Computed values

DFT-PBE run on MnGa4 [Im-3m], -3% uniaxial strain along [110] finished: density of states within about 0.4 eV of the Fermi level = 0.357 states/eV per atom, largest spin moment on one atom = 1.152 μB, energy relative to the unstrained cell = 7.668 meV/atom, uniaxial stress, positive in tension = -4.712 GPa [experiment: MnGa4 (Im-3m): ordered moment 0.8 μB (for Mn, at 1.5 K, by neutron powder diffraction, on a polycrystal)]